Simulation summary

DFT (r2SCAN) predicts that FeLuC2 (space group Amm2) has a formation energy of -0.3 eV per atom. the study of a defect (r2SCAN+rVV10, against HSE06's band edges) predicts that interstitial O in cinnabar (HgS) (space group P3221) has a defect's formation energy in mid-gap, under the growth that favours it of 1.04 eV and an interstitial's formation energy in mid-gap, from its element of -0.62 eV. DFT (r2SCAN) predicts that Sr3WO6 (space group Cc) has a depth of the self-trapped electron's level of 1.67 eV and an electron self-trapping energy of 0.64 eV. the study of adsorption in HSE06+D4 (starting from r2SCAN+rVV10's structures) gives ZrZnCl6(0001) (space group P-31c) an adsorption energy of CO by HSE06+D4 of -0.08 eV. DFT (r2SCAN) gives AlZnHf(100) (space group Imma) a surface energy of 1.9 J/m². DFT (r2SCAN) predicts that Mg2GeO4 (space group Imma) has a formation energy of -2.5 eV per atom. an optimally tuned hybrid (PBE-based) gives huanzalaite (WMgO4) a tuned share of exact exchange at short range of 23.6 % and a spread of the Wannier function that it's tuned on of 1.08 Å². DFT (r2SCAN) predicts that Zn3Mo (space group I4/mmm) has a density of 8.46 g/cm³, an energy above competing phases of 271 meV/atom, a cohesive energy of 2.32 eV/atom and a states at Fermi level of 0.47 per eV per atom. DFT (r2SCAN) gives In5Pu (space group Cmmm) a volume of 25 Å³ per atom. DFT (r2SCAN) predicts that Ni6Sc3Ge2(110) (space group Im-3m) (remark: on the ScNiGe side of (110), next to Ge and Sc) has an energy of H2's fragments side by side in r2SCAN of -1.34 eV. r2SCANh gives ZnCd2Mg28GeO32 (space group I4/mmm) a volume of 10 Å³ per atom. In the lab, MnNaO2 (C2/m) shows an ordered moment of 2.92 μB (for Mn, neutron powder diffraction). r2SCAN+U predicts that orthorhombic MnNaO2 has a largest atomic moment of 3.31 μB, a magnetisation of 0.00 T and a lead of parallel spins over the best other order of -75 meV per magnetic atom. r2SCAN+rVV10 predicts that CaY (space group R-3m) has a density of 2.90 g/cm³, an energy above competing phases of 47 meV/atom, a cohesive energy of 3.23 eV/atom and a states at Fermi level of 0.83 per eV per atom. As measured, GaAsO4 (P3121) has a volume of 13.61 Å³/atom (173 K, diffraction). DFT (r2SCAN) gives GaAsO4 (space group I-4) (no spin) a volume of 16 Å³ per atom. r2SCAN+rVV10 predicts that Al3Hf2 (space group Fdd2) has a volume of 18 Å³ per atom. DFT (r2SCAN) gives NiAs-type CoAs(21-30) a work function of 4.9 eV. DFT (r2SCAN) gives CeCo3Cu2 (space group P6/mmm) a bulk modulus of 131 GPa. DFT (r2SCAN) predicts that AgNa2F4(10-2) (space group P2_1/c) has a surface energy of 0.3 J/m². r2SCAN+rVV10 gives Mo2GaLiO8 (space group P-1) a density-of-states mass of the electrons of 7.53 mₑ, a density-of-states mass of the holes of 10.60 mₑ, an electrons' least distance to the next band, among the states near their edge of 0.20 eV, an electron mass in the lightest direction of 2.77 mₑ, an electron mass in the heaviest direction of 18.23 mₑ and a distance from the electrons' edge to the other spin's of 0.00 eV. hybrid DFT (HSE06) predicts that S8O (space group Pca2_1) has a calculated band gap of 3.2 eV. DFT (PBEsol) predicts that GaCu2Sr (space group R-3m) has a bulk modulus of 60 GPa. DFT (r2SCAN) predicts that Sn2Sr3O7 (space group Cmc2_1) has a density of 5.96 g/cm³, an energy above competing phases of 0 meV/atom and a cohesive energy of 5.23 eV/atom. G0W0 from r2SCAN, before the exciton predicts that CdGe2O5 (space group P-1) has a calculated band gap by G0W0, before the exciton of 4.18 eV. DFT (r2SCAN) gives dilute-limit V incorporation in Hf4C3N (space group R-3m) a heat of solution of V of -0.19 eV, a heat of solution of V at saturation of 1.02 eV and a change of volume by one atom of V of -4.1 Å³. DFT (r2SCAN) predicts that IrMgO4(110) (space group P2/c) has an adsorption energy of whole H2 in r2SCAN of -0.20 eV. r2SCAN+rVV10 predicts that GaZnON (space group Pca2_1) has a shear modulus of 72 GPa and a Young's modulus of 190 GPa. hybrid DFT (HSE06) gives Ga2Sr2O5 (space group Pbca) a calculated band gap of 4.8 eV. the study of a defect (r2SCAN, against HSE06's band edges) gives interstitial Ni in LaAl3O6 (space group C2/c) a defect's formation energy in mid-gap, under the growth that favours it of 1.58 eV and an interstitial's formation energy in mid-gap, from its element of 1.58 eV. DFT (r2SCAN) gives cubic MoSrO3 (space group Pm-3m) a largest atomic moment of 0.78 μB, a magnetisation of 0.00 T, a size of the spin polarisation at Fermi level of 0.00 % and a lead of parallel spins over the best other order of -95.6 meV per magnetic atom. DFT (r2SCAN) gives Er2CuAl (space group P4/mmm) (remark: 4f moments left out) a net magnetic moment of 0.0 μB per atom. r2SCAN+rVV10 predicts that GaCd2AgSe4(102) (space group I-42m) has an ionization potential of 5.8 eV. DFT (r2SCAN) gives V_N⁰ in FeBa3N3 (space group P6_3/m) (under nitrogen-rich conditions) a formation energy of 2.5 eV.